Simulation summary

When GaAl3P2As2 in #6 (+0.8% [001] uniaxial strain) is calculated with GGA-PBEsol, the mh* (harmonic average over directions) is 0.253 m_e, the strain energy is 0.478 meV atom⁻¹ and the uniaxial stress (tension positive) is 0.928 GPa.

When rubidium tribromide (RbBr3) in #139 is calculated with GGA-PBEsol, the formation energy from the elements is -0.79 eV atom⁻¹. When RbBr3 (Pnma) is measured, the formation enthalpy is -100 kcal/mol (298 K).

We ran HSE06@PBE on lead-tin yellow type I (Pb2SnO4) in #135 (at a pressure of 2 GPa) and found that its computed bandgap energy is 3.14 eV.

When In2AgSn intermetallic in #123 is calculated with PET-OMat-S (machine-learned potential), the formation energy from the elements is 0.01 eV atom⁻¹.

When a sheet of tungsten(IV) telluride (WTe2) (-1.5% uniaxial strain along the shortest lattice vector) is calculated with GGA-PBE, the E_vac − E_CBM is 3.53 eV.

When Sn3SiC4 in #215 (P-43m ordered phase) is calculated with HSE, the computed bandgap energy is 2.46 eV.

We ran PET-MAD-S 1.6 (machine-learned potential) on VW in I41/amd (-1.5% biaxial strain in the (001) plane) and found that its strain energy is 6.895 meV atom⁻¹ and its mean biaxial stress (tension positive) is -5.100 GPa.

We ran r²SCAN on AlBAs2 in #24 (-3% [001] uniaxial strain) and found that its average electron effective mass is 0.36 m_e.

We ran PET-MAD-S 1.6 (machine-learned potential) on ScBiO3 in Cc (-1.2% biaxial strain in the (100) plane) (remark: doubtful) and found that its strain energy is 2.329 meV atom⁻¹ and its mean biaxial stress (tension positive) is -2.304 GPa.

When In2Ga2Se3Te in #156 (+1.2% shear, axes [11-20] and [0001]) is calculated with PBE+D3(BJ), the computed bandgap energy is 0.00 eV.

When tantalum(V) oxide (Ta2O5) in #65 is calculated with GGA-PBE, the average volume per atom is 13.8 Å^3/atom. Measurements on Ta2O5 (Pmmm) find a volume of 12.73 Å³/atom (diffraction).

We ran r²SCAN on CsInVF5 (cesium indium vanadium fluoride) in #74 and found that its net magnetization is 0.00 Bohr magnetons per atom.

When a sheet of HfZr2S6 (hafnium zirconium sulfide) is calculated with HSE06@PBE, the IP is 6.89 eV.

We ran r²SCAN on PtIrSi2 (platinum iridium silicide) in #31 (+2% (001) biaxial strain) and found that its computed bandgap energy is 0.00 eV.

When Li6LaYBi4 intermetallic in #10 is calculated with GGA-PBE, the formation energy from the elements is -0.72 eV atom⁻¹.

When Pb2SSe in #12 is calculated with GGA-PBEsol (remark: doubtful), the mh* (harmonic average over directions) is 0.120 m_e.

When TaW2 in Fmmm (-2.4% uniaxial strain along [001]) is calculated with SCAN, the D(E) averaged from about 0.2 eV below to about 0.2 eV above EF is 0.422 states/eV per atom and the mean carrier speed at the Fermi energy is 8.126 10⁵ m/s.

When Mg3AsBi in Cmme is calculated with GGA-PBE, the average volume per atom is 27.3 Å^3/atom.

When B2 AuZn in Pm-3m is calculated with rVV10 (remark: without LO-TO splitting), the highest Γ-point phonon frequency is 127 cm-1.

We ran PET-OMAD-S (machine-learned potential) on PtCuAl3 in P3m1 (-1% biaxial strain in the (0001) plane) and found that its strain energy is 2.479 meV atom⁻¹ and its mean biaxial stress (tension positive) is -2.629 GPa.

When WMoO6 (tungsten molybdenum oxide) in #11 (P21/m ordering, 0% unlike pairs) is calculated with DFT-LDA (remark: doubtful: it includes the strain energy of another functional's geometry), the formation energy from the elements is -2.29 eV atom⁻¹.

We ran EAM (force field) on Ni5Au3 in I4/mmm (-1% biaxial strain in the (110) plane) and found that its strain energy is 1.072 meV atom⁻¹ and its mean biaxial stress (tension positive) is -1.338 GPa.

We ran GGA-PBE on Sc6Cr2CN in #225 and found that its lowest zone-center optical phonon frequency (negative if imaginary) is -42.45 cm-1.

When In6Ga2Te3Se5 in #6 (+2% (001) biaxial strain) is calculated with PBE+D3(BJ), the average volume per atom is 31.0 Å^3/atom.